Calculated properties

formula & space group & case & functional & remark & result & observed \\
\hline
VMn2Al & Pm-3m & - & MACE-MPA-0 (machine-learned potential) & - & VRH shear modulus G 98.06 GPa; Hill-averaged Young's modulus 245.6 GPa; Γ-point frequency of the computational cell's topmost phonon branch 315.5 cm-1; energy per atom referenced to the Fm-3m atomic arrangement 24.51 meV atom⁻¹; ν$_H$ 0.252; polycrystalline longitudinal elastic wave velocity v$_l$ 6.841 km s⁻¹ & - \\
HfNbTi$_2$O$_8$ & Pm & - & DFT-PBE & - & net magnetic moment μ 0.06 μB per atom & - \\
trigonal mercury(II) sulfide (HgS) & P3$_1$21, No. 152 & - & DFT (LDA) & doubtful: it includes the strain energy of another functional's geometry & ΔH$_f$ -0.19 eV per atom & formation enthalpy = -58.2 kJ/mol, or -0.302 eV/atom (α (cinnabar), 298 K) \\
hexagonal cobalt monotelluride (CoTe) & P6$_3$/mmc, No. 194 & - & WC & - & DOS near E$_F$ (about ±0.2 eV) 0.819 states/eV per atom; average Fermi velocity 3.448 10⁵ m/s & - \\
zinc-blende cadmium monosulfide & - & - & DFT-PBE & without LO-TO splitting & maximum zone-center phonon frequency (no LO-TO splitting) 216 cm-1 & CdS (F-43m): highest zone-centre phonon = 246 cm⁻¹ (film, 4.1 nm, 100 K, in situ resonant Raman) \\
Sc4Se3S & Pm-3m & - & DFT-PBE & - & bulk modulus K 86 GPa & - \\
rhombohedral bismuth monotelluride (BiTe) & R-3m, No. 166 & +2.25% biaxial strain in the (0001) plane, other dimensions held & PET-MAD-S 1.6 (machine-learned potential) & doubtful: it relaxed to a cell whose proportions differ from the given one's by over 8% & energy relative to the unstrained structure 11.14 meV atom⁻¹; ⟨σ$_∥$⟩ (tension positive) 2.250 GPa & - \\
monoclinic ordered Ga$_{0.4}$Al$_{0.6}$P & C2, No. 5 & - & GFN1-xTB (tight binding) & - & V/N 21.8 Å³ per atom & - \\
orthorhombic Ni$_6$PtFe & Cmcm, No. 63 & -0.75% biaxial strain in the (010) plane & PET-OMat-S (machine-learned potential) & - & energy relative to the unstrained structure 1.485 meV atom⁻¹; ⟨σ$_∥$⟩ (tension positive) -2.740 GPa & - \\
Hf2ZrSSe5 & P3m1 & +1.6% biaxial strain in the (0001) plane, other dimensions held & MACE-MPA-0+D3(BJ) (machine-learned potential) & - & lowest ω$_{opt}$(Γ) (< 0 if imaginary) 16.33 cm-1 & - \\
hexagonal WSi2 & P6222 & - & DFT-PBE & - & VRH shear modulus G 147.5 GPa; Hill-averaged Young's modulus 361.9 GPa; elastic constant C$_{11}$ 422.5 GPa; elastic constant C$_{12}$ 78.48 GPa; elastic constant C$_{13}$ 144.0 GPa; elastic constant C$_{33}$ 411.5 GPa & WSi2 (I4/mmm): shear modulus = 204 GPa; WSi2 (tetragonal, I4/mmm): Young's modulus = 438 GPa \\
hexagonal ZrLu$_2$N$_2$S$_2$ & P-6m2, No. 187 & - & PBE0@PBE & - & theoretical bandgap 2.72 eV & - \\
rhombohedral Pt$_3$Se$_4$S$_2$ & R3, No. 146 & +1% biaxial strain in the (0001) plane & PBE+D3(BJ) & doubtful & DOS near E$_F$ (about ±0.2 eV) 0.174 states/eV per atom & - \\
TiTaRuAl & Pmmm & - & PET-OMat-S (machine-learned potential) & - & ΔH$_f$ -0.37 eV per atom & - \\
monoclinic ordered Ge$_{0.5}$Si$_{0.5}$O$_2$ & Cc, No. 9 & -2.4% biaxial strain in the (001) plane & DFT-PBE & - & maximum first-shell Si–neighbour separation r$_{max}$ 1.639 Å; ε$_⊥$ (normal to the (001) plane) 0.690 % & - \\
trigonal Au$_6$Cs$_4$S$_5$ & P31m, No. 157 & at 2 GPa & PET-MAD-S 1.6 (machine-learned potential) & - & V/N 29.8 Å³ per atom & Au6Cs4S5 (P31m) at ambient pressure: volume = 32.04 Å³/atom (diffraction) \\
orthorhombic Sn$_3$MgO$_4$ & Pmm2, No. 25 & at 4.5 GPa & r²SCAN+D3(BJ) & - & theoretical bandgap 0.16 eV & - \\
Pb2ZrTiO6 & P4mm & +2.4% biaxial strain in the (110) plane & AM05 & - & hole conductivity effective mass (directional harmonic mean) 0.546 m_0 & - \\
gamma-lithium orthophosphate & - & - & PBE+D3(BJ) & doubtful: it includes the strain energy of another functional's geometry & ΔH$_f$ -2.47 eV per atom & Li3PO4 (phase not stated): formation enthalpy = -2095.8 kJ/mol (298.15 K) \\
K2CuSb & Cmcm & +2% biaxial strain in the (001) plane & PBE0 & - & theoretical lowest direct band-gap energy E$_{dir}$ 2.675 eV & - \\
trigonal Ge$_3$SSe$_2$ & P-3m1, No. 164 & - & DFT-PBE & - & ΔH$_f$ -0.22 eV per atom & - \\
hexagonal NiY$_2$Si$_3$ & P6/mmm, No. 191 & - & DFT-PBE & - & theoretical band gap on the k-point mesh, which may exceed the true gap (0 if below 0.1 eV) 0.00 eV & - \\
L21 AlZr$_2$Ti & - & - & DFT-PBE & not the ground state & DOS near E$_F$ (about ±0.2 eV) 1.156 states/eV per atom; average Fermi velocity 2.132 10⁵ m/s; DOS spin polarization near E$_F$ -1.43 %; maximum local spin moment 1.161 Bohr magnetons & - \\
tetragonal InAgNiMn & P4mm, No. 99 & - & LAK & not the ground state & net magnetic moment μ 1.03 μB per atom & - \\